DFT results

- orthorhombic NbW₃CN₃ in Amm2: PBEsol mean density of states in a window of roughly ±0.2 eV centred on E_F 0.357 states/eV per atom, shear modulus (VRH average) 230.4 GPa, E_Hill 577.2 GPa, ν_H 0.253, polycrystalline longitudinal sound velocity 7.015 km/s, transverse elastic wave velocity in the polycrystal 4.037 km/s
- tetragonal AgGaSnSe₄ in I4̄: r2SCAN+D3(BJ) ΔE_f -0.48 eV per atom
- hexagonal RbZnSb in P6̄m2, constrained to the RbZnAs lattice: r2SCAN mean nearest-neighbour (NN) spacing 2.852 Å, average distance from the Sb site to its 3 nearest neighbors 2.441 Å
- trigonal NaKZnS₂ in P3m1: BEEF-vdW mean atomic volume 25.8 Å^3/atom
- WSSe in R3m, at 2 GPa: LDA theoretical minimum direct band gap 1.927 eV [experimental value: WSSe (alloy, P63/mmc): optical gap = 1.77 eV (1 layer, micro-photoluminescence peak)]
- tetragonal ordered Zr₀.₅Ti₀.₅GeO₄ in I4̄: OFR2 theoretical band-gap energy 2.79 eV
- monoclinic In₄NP₂As in Pm: r2SCAN+rVV10 theoretical band-gap energy 0.00 eV
- tetragonal LaNi₂P₂ in I4/mmm, at p = 7.5 GPa: HSE06 theoretical band-gap energy 0.00 eV [experimental value: LaNi2P2 (I4/mmm) at ambient pressure: band gap = 0 eV (metallic, no gap)]
- CsLiTeBr4Cl2 in C2: WC theoretical band-gap energy 2.69 eV
- AgCdI3 in C2/m: PBEsol+D3(BJ) theoretical band-gap energy 1.56 eV
- monoclinic Sr₂CN₂I₂ in C2/m, constrained to the Ba₂CN₂I₂ lattice: PBEsol theoretical band-gap energy 3.28 eV
- tetragonal RbMg₄As₃ in P4/mmm: r2SCAN density 3.240 g/cm³, mean nearest-neighbour (NN) spacing 2.782 Å, cell length a 4.450 Å, lattice constant c 10.55 Å, mean distance between the As site and its first-shell neighbors 2.695 Å
- trigonal ordered Ga₂BiAs₀.₅Sb₀.₅ in P3m1: PBEsol ΔE_f -0.02 eV per atom
- BaAl2O4 in P6322: MACE-MPA-0 (machine-learned potential) ΔE_f -3.20 eV per atom [experimental value: BaAl2O4 (P63): formation enthalpy = -2326 kJ/mol]
- CsCu2BiCl6 in R-3, -1% uniaxial strain along [0001]: r2SCAN (remark: without LO-TO splitting) highest phonon wavenumber at q = 0 (without LO–TO splitting) 272 cm-1
- tetragonal Pb₄ZnS₃Se₂ in I4mm: PET-OMat-S (machine-learned potential) mean atomic volume 26.8 Å^3/atom
- tetragonal Zr₃Sc₂Zn in P4/mmm: PET-OMAD-S (machine-learned potential) mean atomic volume 21.0 Å^3/atom
- triclinic MgSc₂SeS₂Te in P1: HSE06 theoretical minimum direct band gap 2.719 eV
- Zr2PdSb3 in P-4m2, +3% biaxial strain in the (001) plane: PET-OMat-S (machine-learned potential) mean atomic volume 23.4 Å^3/atom
- D019 WIr₃: HISS theoretical band-gap energy 0.00 eV
- tetragonal Al₃PAs₂ in I4̄m2, +1% biaxial strain parallel to (001): r2SCAN perpendicular strain ε_⊥ along the (001) normal -0.976 %
- rhombohedral Zr₃Mo₃N₄ in R32: PBEsol mean density of states in a window of roughly ±0.2 eV centred on E_F 0.514 states/eV per atom, shear modulus (VRH average) 124.9 GPa, E_Hill 324.0 GPa, c11 428.4 GPa, c12 150.4 GPa, c13 209.1 GPa
- Ti2HfNbC4 in P4mm: r2SCAN mean density of states in a window of roughly ±0.2 eV centred on E_F 0.225 states/eV per atom
- monoclinic ordered Cs₀.₅K₀.₅AgO₂ in C2: PBEsol (remark: without LO-TO splitting) highest phonon wavenumber at q = 0 (without LO–TO splitting) 588 cm-1